According to optB88-vdW, WGeSi [P6̄2m, no. 189] has a near-Fermi-level density of states (DOS, window half-width ≈ 0.2 eV) of 0.587 states/eV per atom.
At the DFT-PBEsol level, NaPCO [R-3] (remark: without LO-TO splitting) shows a top zone-centre optical mode of 1077 cm^-1.
At the HISS+SOC level, Heusler HfPd2Sn [Fm-3m] shows a near-Fermi-level density of states (DOS, window half-width ≈ 0.2 eV) of 0.279 states/eV per atom and an average band velocity magnitude at E_F of 6.681 10⁵ m/s.
At the DFT-PBEsol level, NaSrP [P4/nmm, no. 129] shows a single-crystal elastic constant C13 of 15.67 GPa, a single-crystal elastic constant C33 of 44.62 GPa, a single-crystal elastic constant C44 of 4.52 GPa, a Poisson's ratio from the Hill-averaged bulk and shear moduli of 0.314, an aggregate compressional wave velocity V_P of 4.097 km/s and a polycrystalline shear wave velocity of 2.135 km/s.
At the GFN1-xTB (tight binding) level, InGa₄P₃As₂ [R3m, no. 160] (uniaxial strain ε = +1.5% along [112̄0]) shows a mean atomic volume of 24 Å³/atom.
According to SevenNet-l3i5 (machine-learned potential), Ag₃Sc₂Au₂Zn [P4̄m2, no. 115] has a B_0 of 101 GPa.
At the DFT (LDA) level, Pb₃Sn₃Se₂S₄ [P1, no. 1] (remark: doubtful: it includes the strain energy of another functional's geometry) shows a ΔH_f of -0.5 eV atom⁻¹.
According to PET-OMat-S (machine-learned potential), RuCo2Ag [P3m1] (at 9 GPa) has a wavenumber of the lowest-lying optical phonon at the Brillouin zone centre (negative if imaginary) of 70.67 cm^-1.
According to OFR2, ZrAl₂Si [I4̄m2, no. 119] has a near-Fermi-level density of states (DOS, window half-width ≈ 0.2 eV) of 0.224 states/eV per atom and an average band velocity magnitude at E_F of 4.036 10⁵ m/s.
At the MACE-MPA-0 (machine-learned potential) level, MgGa2TiO6 [R3] (on the lattice of MgAl2TiO6) shows a wavenumber of the lowest-lying optical phonon at the Brillouin zone centre (negative if imaginary) of 167.9 cm^-1.
According to PET-OMAD-S (machine-learned potential), herzenbergite (SnS) (at 3 gigapascals) has a polycrystalline shear modulus in the Voigt-Reuss-Hill approximation of 29.91 GPa, a VRH Young's modulus of 76.56 GPa, a Poisson's ratio from the Hill-averaged bulk and shear moduli of 0.280, an aggregate compressional wave velocity V_P of 4.128 km/s, a polycrystalline shear wave velocity of 2.283 km/s and a θ_D from the mean sound velocity of 271.0 K. Experimentally, SnS (Pnma) at ambient pressure has a shear modulus of 23.11 GPa (polycrystal, 97% dense, ultrasonic speeds), a Young's modulus of 39.6 GPa (ultrasonic pulse echo), a Poisson's ratio of 0.37 (ultrasonic pulse echo), a longitudinal speed of sound of 3.715 km/s (ultrasonic pulse echo), a transverse speed of sound of 1701 m/s (ultrasonic pulse echo) and a Debye temperature of 190 K (effective lattice temperature seen by Sn, high-temperature region, 119Sn Mössbauer recoil-free fraction).
According to DFT-r2SCAN, 6H-SiC has a mean atomic volume of 10 Å³/atom. Experimentally, SiC (P63mc) has a volume of 10.36 Å³/atom (6-layer polytype, diffraction).
At the DFT-r2SCAN level, NbVC [P4/nmm] shows a mean atomic volume of 12 Å³/atom.
At the DFT-r2SCAN level, Ba₂LaNbO₆ [C2/m, no. 12] (+2% strain along [010], no Poisson relaxation) shows a strain energy of 3.895 meV atom⁻¹ and a uniaxial stress (tension positive) of 3.793 GPa.
According to DFT-PBEsol, Nb4C3N [P4/mmm] has a ΔH_f of -0.8 eV atom⁻¹.
At the DFT-r2SCAN level, K₂ZnPbO₄ [P2/m, no. 10] (remark: without LO-TO splitting) shows a top zone-centre optical mode of 514 cm^-1.